Computed values

DFT-r2SCAN gives CuRuRhNi [F-43m] an electronic DOS in a window of about ±0.2 eV centered on the Fermi energy of 0.974 states/eV per atom and a mean Fermi speed of 1.920 10⁵ m/s. DFT-PBEsol predicts that Ca2Zn3O5 [R3m] has a crystallographic density Dx of 4.263 g/cm3, an average nearest-neighbor distance ⟨dNN⟩ of 2.009 angstrom, an a-axis lattice constant of 3.394 angstrom, a c of 41.73 angstrom and a ⟨d⟩ from the Ca site to its 4 NNs of 2.174 angstrom. DFT-PBE gives a 2D form of TaInPCl (+1.5% biaxial strain in its plane) an E_strain of 4.347 meV per atom and a mean in-plane 2D stress (positive = tensile) of 1.998 N/m. revPBE gives In2GaSb3 [Pm] (+3% uniaxial strain along [001]) a calculated VBM–CBM gap of 0.00 eV. When unstrained Te (trigonal, P3121) is measured, the highest zone-centre phonon is 140 cm⁻¹ (300 K, Raman scattering). PBE+D3(BJ) predicts that trigonal Te [P3121] (+1% biaxial strain in the (10-10) plane) (remark: without LO-TO splitting) has a highest Γ-point phonon frequency of 126 1/cm. DFT-PBEsol gives chalcopyrite CuTlSe2 (-0.75% biaxial strain in the (001) plane) a (001) out-of-plane strain of 1.003 %. PET-OMat-S (machine-learned potential) gives WCr3Al2C2 [P3m1] (remark: without LO-TO splitting) a highest Γ-point phonon frequency of 648 1/cm. rev-vdW-DF2 gives ScGe2SbTe5 [P3m1] (+3% biaxial strain in the (0001) plane) an atomic volume of 30.2 Å³/atom.